r²SCAN predicts that a HfSr2GeO6(211) slab (space group Fm-3m) has a surface energy of 1.49 J/m^2.
r²SCAN gives a CoMn3V2Ti2(01-18) slab (space group R-3m) a work function φ of 4.45 eV.
HSE gives Al4H6C3(BP4O16)(PO4) (space group P21) a calculated minimum vertical gap between the valence and conduction bands of 6.79 eV, a ρ_calc of 2.13 g cm⁻³ and an energy above the convex hull of competing phases of 29 meV atom⁻¹.
r²SCAN predicts that half-Heusler SnPdHf (space group F-43m) has a mean atomic volume of 21.1 Å3/atom. As measured, it has a volume of 20.83 Å³/atom (diffraction).
r²SCAN gives GaCo3FeTi2Ge (space group R3m) an E_form of -0.44 eV/atom.
r2SCAN+rVV10 gives MgPo (space group F-43m) a ρ_calc of 5.33 g cm⁻³, an energy above the convex hull of competing phases of -367 meV atom⁻¹ and a cohesive energy per atom of 2.86 eV/atom. In experiments on MgPo (NiAs type, P63/mmc), the density is 6.7 g/cm³ (calculated from lattice parameters).
r2SCAN+D4 predicts that LiSb4Te4 (space group P-3m1) has a ρ_calc of 6.15 g cm⁻³, an energy above the convex hull of competing phases of 31 meV atom⁻¹ and a N(E_F) of 0.41 per eV per atom.
r²SCAN gives the (0001) surface of MnTi6C3O6 (space group P-31m) a surface energy of 0.75 J/m^2.
r²SCAN predicts that Pb2Ho2O7 (space group Fd-3m) has an E_form of -2.32 eV/atom.
r²SCAN gives BeK4P2 (space group R-3m) a bulk modulus B of 19 GPa.
r²SCAN predicts that a Co2Fe3B3(310) slab (space group I-42m) has a work function φ of 4.51 eV.
r²SCAN predicts that GaMg6NaS8 (space group Fm-3m) has a net spin moment of 0.00 μB per atom.
r2SCAN+rVV10 predicts that Ta9S16 (space group P63mc) has an E_form of -1.19 eV/atom.
r2SCAN+rVV10 gives AlBiGeO6 (space group P312) a net spin moment of 0.00 μB per atom.
r²SCAN predicts that CaAuSb (space group P63mc) has a mean atomic volume of 25.1 Å3/atom. Measurements on CaAuSb (P63/mmc) find a volume of 23.85 Å³/atom (diffraction).
r²SCAN gives an ordered Rb2Li2CuGaSe2.5S1.5(241) slab (space group C2) (remark: may be polar) a surface energy of 0.35 J/m^2.
r²SCAN predicts that ordered Cs0.5Rb0.5LaThTiO6 (space group Pmma) has a mean specific surface energy of the Wulff polyhedron of 0.19 J/m^2, a dominant facet family's share of the equilibrium crystal shape (ECS) area of 82 %, a degree of flatness of the equilibrium particle shape of 10.28, a Wulff shape elongation of 1 and a sphericity of the Wulff shape of 0.44.
r²SCAN gives Cu12Bi11GdCaSr11S36 (space group Pm) a mean atomic volume of 22.6 Å3/atom.
r²SCAN gives YLiH4 (space group P-42c) a net spin moment of 0.00 μB per atom.
r2SCAN+rVV10 predicts that a WTl2O4(11-22) slab (space group P-3m1) has a surface energy of 0.31 J/m^2.
r²SCAN gives RuZr6Sb2 (space group P-6) a ρ_calc of 7.45 g cm⁻³, an energy above the convex hull of competing phases of 112 meV atom⁻¹, a cohesive energy per atom of 5.61 eV/atom and a N(E_F) of 0.79 per eV per atom.
r²SCAN predicts that CrSi11O25 (space group P1) has a net spin moment of 0.00 μB per atom.
r²SCAN gives OsCo5Ni10Te32 (space group C2/m) a ρ_calc of 7.55 g cm⁻³, an energy above the convex hull of competing phases of 14 meV atom⁻¹, a cohesive energy per atom of 3.34 eV/atom and a N(E_F) of 0.45 per eV per atom.
r²SCAN gives ThCo2Si2 (space group I4/mmm) a net spin moment of 0.29 μB per atom.
r²SCAN predicts that a Fe5Ti3Ge2(11-20) slab (space group R-3m) (spin-paired calculation) has a work function φ of 4.53 eV.
r²SCAN predicts that RuLa3SbSiO2Br (space group P4/nmm) has a mean specific surface energy of the Wulff polyhedron of 0.29 J/m^2, a dominant facet family's share of the equilibrium crystal shape (ECS) area of 82 %, a degree of flatness of the equilibrium particle shape of 8.55, a Wulff shape elongation of 1 and a sphericity of the Wulff shape of 0.48.
r²SCAN predicts that Al2Mg2Sr3Li2N6 (space group Cm) has a mean atomic volume of 13.3 Å3/atom.
HSE gives TiS2 (space group R-3m) a calculated energy band gap of 0.65 eV. As measured, TiS2 (CdI2 type, P-3m1) has a band gap of 0.3 eV (single crystal).
r²SCAN gives Bi2Pd5 (space group C2/m) a shear modulus of elasticity of 29 GPa and a Young modulus of 80 GPa.
r2SCAN+U+rVV10 predicts that a Sr3CuO6(100) slab (space group P21/c) has a surface energy of 0.63 J/m^2.
r2SCAN+rVV10 gives MnSn4O24P5 (space group P1) an E_form of -2.04 eV/atom.
r²SCAN gives Hg2Ti (space group I4/mmm) a mean atomic volume of 19.8 Å3/atom.